GGA-PBE run on Co11GeSi4 (Pm-3m, cubic) finished: largest spin moment on one atom = 1.380 μB
GGA-PBE run on Ir-Ni-Cd compound Ir3Ni3Cd8 (C2/m, monoclinic) finished: volume = 17.8 Å³ per atom
WC run on HfMo2N3 (hafnium molybdenum nitride) (P-6m2, hexagonal) (remark: doubtful: it includes the strain energy of another functional's geometry) finished: energy of formation = -0.85 eV per atom
LDA run on titanium dichloride (P-3m1, trigonal) (remark: doubtful) finished: net moment = 0.00 μB per atom
GGA-PBEsol run on CdMn2ZnSe4 (cadmium manganese zinc selenide) (Pm, monoclinic) (remark: not the ground state; doubtful: it includes the strain energy of another functional's geometry) finished: energy of formation = -0.37 eV per atom
r²SCAN+rVV10 run on SrZrO3 (Imma) finished: theoretical smallest direct gap = 4.185 eV
SevenNet-0 (machine-learned potential) run on magnesium phosphide (Pn-3m, cubic), biaxially strained by +1.5% in the (111) plane, cell otherwise fixed finished: energy relative to the unstrained cell = 3.931 meV/atom, mean in-plane stress, positive in tension = 1.817 GPa
SevenNet-l3i5 (machine-learned potential) run on Ir-Rh-Ni-Al compound IrRh2NiAl4 (Pmm2, orthorhombic) finished: bulk modulus = 205 GPa
optB88-vdW run on TaMoSTe3 (P3m1), -3.6% uniaxial strain along [1-100] finished: density of states within about 0.2 eV of the Fermi level = 0.591 states/eV per atom, energy relative to the unstrained cell = 12.87 meV/atom, uniaxial stress, positive in tension = -4.456 GPa
GGA-PBEsol run on MgCdTe2 (magnesium cadmium telluride) (P-4m2, tetragonal), +2.4% [001] uniaxial strain (remark: without LO-TO splitting) finished: top optical phonon = 258 cm⁻¹
GGA-PBE run on NbTiV2Si4 (niobium titanium vanadium silicide) (Pmmm, orthorhombic), biaxially strained by +2% in the (010) plane, cell otherwise fixed finished: density of states within about 0.2 eV of the Fermi level = 0.724 states/eV per atom
LDA run on RuCoNi2 (C2/m), on the lattice of FeCoNi2 finished: mean Fermi velocity = 2.369 10⁵ m/s
GGA-PBE run on β-molybdenum digermanide (I4/mmm, tetragonal), under biaxial strain of +1% in the (001) plane finished: volume = 15.6 Å³ per atom [observed: unstrained MoGe2 (Pnma): volume = 15.65 Å³/atom (diffraction)]
revTPSS run on Mg2ZrGeO6 (R3, rhombohedral) (remark: doubtful: it includes the strain energy of another functional's geometry) finished: energy of formation = -2.65 eV per atom
r²SCAN+D3(BJ) run on cadmium(II) chloride (R-3m, rhombohedral), under biaxial strain of +0.75% in the (0001) plane finished: lowest optical phonon at the zone centre (negative if imaginary) = 137.2 cm⁻¹
r²SCAN run on GaAl3Sb2As2 (Pm, monoclinic), +2% [010] uniaxial strain finished: energy relative to the unstrained cell = 3.105 meV/atom, uniaxial stress, positive in tension = 1.910 GPa